Computed values

PBEsol run on AuSn (Pm-3m) finished: enthalpy of formation = -0.06 eV atom⁻¹ [experiment: AuSn (P63/mmc): formation enthalpy = -30.5 kJ/mol (at 273 K, by metal solution calorimetry)]